DFT results

## Sc6N (P-31m, no. 162)
LDA results
density of states N(E) averaged over approximately EF ± 0.2 eV: 1.716 states/eV per atom

## MgTaPtAu (P4mm)
PET-OMat-S (machine-learned potential) results
volume per atom: 16.9 Å³/atom

## HgCr2O4 (I41/amd, no. 141), -1% biaxial strain parallel to (100)
PET-OMat-S (machine-learned potential) results
volume per atom: 12.2 Å³/atom
experimental value: unstrained HgCr2O4 (Fd-3m): volume 11.53 Å³/atom (293 K, diffraction)

## FeIn2SnO6 (R-3, no. 148), AFM stacking of FM (0001) layers
PBEsol results
volume per atom: 12.3 Å³/atom

## URhP2 (P4/nmm, no. 129)
PBEsol results
density ρ: 10.44 g/cm3
average nearest-neighbor distance: 2.593 Å
cell parameter a: 3.790 Å
lattice constant c: 8.925 Å
avg. NN distance at the Rh site (4 neighbors): 2.450 Å

## Hf5RhCo4 (P4/mmm, no. 123)
r2SCAN results
cell parameter a: 3.126 Å
lattice constant c: 15.95 Å
density ρ: 13.12 g/cm3
average nearest-neighbor distance: 2.711 Å

## Ti2MoGe6 (C222)
HSE06 results
volume per atom: 15.3 Å³/atom

## Au2In (Pnma, no. 62)
r2SCAN results
density ρ: 14.37 g/cm3
average nearest-neighbor distance: 2.818 Å
cell parameter a: 5.711 Å
lattice constant b: 4.436 Å
lattice constant c: 9.281 Å
avg. NN distance at the Au site (12 neighbors): 3.053 Å

## TiCoIrAl (P4222, no. 93), same cell size and shape as TiCoNiAl
MACE-MPA-0 (machine-learned potential) results
compression modulus: 291 GPa

## Al2CS (P-4m2, no. 115)
HISS results
effective mass of electrons: 0.27 m0

## AgPbSeF (P4/nmm, no. 129)
r2SCAN results
volume per atom: 20.3 Å³/atom

## BaPdGa6 (P4/mmm, no. 123), +2% biaxial strain parallel to (001)
LDA results
density of states N(E) averaged over approximately EF ± 0.2 eV: 0.374 states/eV per atom

## In2Ga2AlSb5 (I-4m2, no. 119)
PBEsol results
remark: doubtful: it relaxed to a cell whose proportions differ from the given one's by over 8%
volume per atom: 31.0 Å³/atom

## Ag2SrSnSe4 (I-42m, no. 121)
r2SCAN results
density ρ: 5.659 g/cm3
average nearest-neighbor distance: 2.676 Å
cell parameter a: 7.308 Å
lattice constant c: 8.109 Å
avg. NN distance at the Ag site (4 neighbors): 2.695 Å

## Zr6CSb (R-3, no. 148)
r²SCAN+SOC results
density of states N(E) averaged over approximately EF ± 0.2 eV: 0.526 states/eV per atom

## NiLu2S4 (Fd-3m)
PBEsol results
remark: not the ground state
volume per atom: 20.8 Å³/atom

## MnFe3Pd (I4mm, no. 107)
PBEsol results
formation energy from the elements: 0.08 eV per atom

## CH6BF4N3 (R3m, no. 160), under 3 GPa pressure
HSE06+D3 results
remark: doubtful: the pseudopotential, basis or grid may have caused an error
volume per atom: 7.9 Å³/atom
experimental value: CH6BF4N3 (R3m) at ambient pressure: volume 9.73 Å³/atom (diffraction)

## UPdSb2 (P4/nmm, no. 129)
PBEsol results
volume per atom: 21.8 Å³/atom

## β-Nb2C (P-31m), +1.12% shear strain between [11-20] and [1-100]
PBEsol results
computed VBM–CBM gap: 0.00 eV
experimental value: unstrained NbC0.5 (alloy, orthorhombic): band gap 0 eV (a metal, no gap)

## Nb3Si5C8 (P3m1), at 9 GPa
PET-OMat-S (machine-learned potential) results
volume per atom: 11.5 Å³/atom

## Hf2FeCo (P4/mmm, no. 123)
LDA results
remark: doubtful: it includes the strain energy of another functional's geometry
formation energy from the elements: -0.41 eV per atom

## CoCrRhSe4 (Cm), spins parallel
LDA (VWN) results
computed VBM–CBM gap: 0.00 eV

## HfPt2S2Se4 (P3m1), at 1 GPa
rev-vdW-DF2 results
volume per atom: 21.0 Å³/atom

## rock salt TaC, +1.6% uniaxial deformation along [110]
MGGAC results
density of states N(E) averaged over approximately EF ± 0.2 eV: 0.296 states/eV per atom
average vF: 10.11 10⁵ m/s

## Nb2Pd (P4/nmm, no. 129)
optPBE-vdW results
volume per atom: 17.3 Å³/atom

## Hf3Mn2Pd (P4/mmm, no. 123)
SevenNet-0 (machine-learned potential) results
isotropic shear modulus μ (Hill approximation): 36.10 GPa
E_Hill: 100.7 GPa
elastic modulus C11: 221.2 GPa
elastic modulus C12: 147.5 GPa
elastic modulus C13: 120.4 GPa
elastic modulus C33: 210.9 GPa

## AgAlGeO4 (I-4), -1.2% biaxial strain in the (001) plane
HSE06 results
computed VBM–CBM gap: 2.28 eV

## Cd2InSbO6 (R3, no. 146)
r2SCAN results
density ρ: 7.351 g/cm3
average nearest-neighbor distance: 2.055 Å
cell parameter a: 5.561 Å
avg. NN distance at the Cd site (6 neighbors): 2.371 Å
experimental value: Cd2InSbO6 (rhombohedral Mg3TeO6 type, R-3): density 7.01 g/cm³ (X-ray density)

## Ti4Co8Sn3Si (R-3m, no. 166)
PBEsol results
remark: doubtful: the average over energy may be far from the value at the Fermi level itself, and can even change the other way
spin polarisation near the Fermi level: -7.75 %

## C18H12N2S2 (P-1, no. 2)
LDA results
harmonic mean of the directional hole effective masses: 1.449 m0

## TaNbRu4 (P-3m1, no. 164)
r²SCAN+rVV10 results
density of states N(E) averaged over approximately EF ± 0.4 eV: 0.955 states/eV per atom